DFT results

| compound | space group | case | functional | remark | result | expt. |
|---|---|---|---|---|---|---|
| FeSe2 | P-3m1 | - | LDA | not the ground state | net magnetic moment 0.4 μB per atom | - |
| defect chalcopyrite CdGa2Te4 | I-4 | -0.75% uniaxial strain along [001] | PBE | - | energy relative to the unstrained cell 0.180 meV/atom; uniaxial stress, positive in tension -0.178 GPa | - |
| Ti₂Pd₃ | Cmcm | under +2.4% shear between [010] and [001] | PBE | - | density of states within about 0.2 eV of the Fermi level 0.819 states/eV per atom | - |
| GaAlCO | P63mc | - | PBEsol | doubtful | static dielectric constant 24 | - |
| ordered ZnS₀.₅Se₀.₅ | P4̄m2 | under uniaxial strain of -1.5% in the [100] direction | SevenNet-l3i5 (machine-learned potential) | without LO-TO splitting | highest zone-center phonon frequency 270 cm⁻¹ | - |
| ordered In₀.₂₅Ga₀.₇₅Se₀.₅S₀.₅ | P3m1 | - | MACE-MPA-0+D3(BJ) (machine-learned potential) | - | lowest optical phonon at the zone centre (negative if imaginary) 25.17 cm⁻¹ | - |
| SrMgO₂ | R3̄m | pressurized to 4 GPa | PBE | - | shear modulus (Hill average) 60.95 GPa; Young's modulus (Hill average) 156.6 GPa; elastic constant C11 186.3 GPa; elastic constant C12 93.42 GPa; elastic constant C13 71.14 GPa | - |
| Sr₂ZrMnO₆ | P4/mmm | - | PBE | not the ground state; doubtful | density of states within about 0.2 eV of the Fermi level 0.171 states/eV per atom; spin polarisation near the Fermi level 65.24 % | - |
| LiOH | P4/nmm | -1% (001) biaxial strain | r²SCAN+D3(BJ) | - | volume 8 Å³ per atom | unstrained LiOH (P4/nmm): volume = 9.08 Å³/atom (diffraction) |
| CoNi₄Cu₅ | P6̄m2 | -1.5% (0001) biaxial strain | PET-OMat-S (machine-learned potential) | - | energy relative to the unstrained cell 6.530 meV/atom; mean in-plane stress, positive in tension -6.413 GPa | - |
| V₂O₅ | Cmmm | - | PBEsol | - | density 3.829 g/cm³; mean distance to the nearest neighbour 1.802 Å; lattice constant a 3.608 Å; lattice constant b 12.12 Å; lattice constant c 3.606 Å; mean distance from the V site to its 6 nearest neighbours 1.864 Å | V2O5 (rhombic, Pmmn): density = 3.357 g/cm³ (291 K) |
| ordered Hf₀.₂₅Zr₀.₂₅Ti₀.₅O₂ | Imm2 | - | PBEsol | - | calculated smallest direct gap 2.560 eV | - |
| MgPb | Pmma | - | PBEsol | doubtful | density of states within about 0.2 eV of the Fermi level 0.395 states/eV per atom | - |
| TaWTi₂Si₄ | Pmm2 | - | PBEsol | - | longest distance from Ti to its first shell of neighbours 3.005 Å | - |
| Fe | Fm3̄m | - | PBEsol | doubtful | volume 10 Å³ per atom | volume = 11.58 Å³/atom (diffraction) |
| MgB2 | P6/mmm | on the lattice of AlB2 | PBEsol | - | density of states within about 0.2 eV of the Fermi level 0.218 states/eV per atom; mean Fermi velocity 8.822 10⁵ m/s | - |
| Y2Cl3 | C2/m | +3.6% biaxial strain in the (001) plane | HSE06@PBE | - | calculated band gap 1.2 eV | Y2Cl3 (C2/m): optical gap = 1.14 eV (at room temperature, from optical reflectance, on a pressed powder) |
| ordered In₀.₂₅Al₀.₇₅N | Cm | cell parameters taken from GaAl₃N₄ | r2SCAN | - | mean distance to the nearest neighbour 1.869 Å; mean distance from the In site to its 4 nearest neighbours 2.059 Å | - |
| Fe5Co4Ni | P4/mmm | on the lattice of Fe5Co4Pt | PBEsol | - | density of states within about 0.2 eV of the Fermi level 0.890 states/eV per atom; spin polarisation near the Fermi level -64.00 %; largest spin moment on one atom 2.754 μB | - |
| ordered NbS₀.₅Se₁.₅ | P3m1 | - | r2SCAN | - | density of states within about 0.2 eV of the Fermi level 0.875 states/eV per atom | - |
| MnPSe₃ | R3̄ | - | rev-vdW-DF2 | not the ground state | calculated band gap 0.0 eV | optical gap = 2.27 eV (at an unstated temperature, by optical absorption) |
| 1T-SnSe₂ | P3̄m1 | - | LDA | - | volume 24 Å³ per atom | volume = 25.74 Å³/atom (diffraction) |
| V₄Ag₅ | I4/mmm | cell parameters taken from V₄Zn₅ | rVV10 | - | density of states within about 0.2 eV of the Fermi level 0.730 states/eV per atom | - |
| SnTi3Se8 | P-4 | - | r²SCANh | - | calculated band gap 1.7 eV | - |